Calculated properties

[r2SCAN+D3(BJ)] HgBr2 (Cmc21), P = 3 GPa: mean atomic volume = 26.9 A^3/atom [experiment: HgBr2 (Cmc21) at ambient pressure: volume = 32.73 Å³/atom (diffraction)]